hybrid DFT (HSE06) gives V2B3 (Cmcm) (biaxially strained by +1% in the (001) plane) a calculated energy band gap of 0.0 eV. Measurements on GeO2 (rutile, P42/mnm) find a band gap of 4.68 eV (10 K, optical absorption). MN12-SX gives GeO2 (I-4m2) a calculated energy band gap of 5.6 eV. hybrid DFT (HSE06) predicts that ordered Mg0.75Zn0.25SiAs2 (P1) has a calculated energy band gap of 1.9 eV. DFT (PBEsol) predicts that ordered LiSn0.5Ge0.5S2 (I-42m) has a calculated energy band gap of 1.7 eV. evGW0@PBEsol predicts that CsLiTeCl6 (P312) has a calculated energy band gap of 5.3 eV. hybrid DFT (HSE06) predicts that LiLa2C3O9F (P-6m2) has a calculated energy band gap of 5.9 eV. PBE0+SOC gives CaWS4 (I41/a) a calculated energy band gap of 2.4 eV. PBEsol+DMFT predicts that Ti3Cu2Zn (P4/mmm) has a calculated energy band gap of 0.0 eV.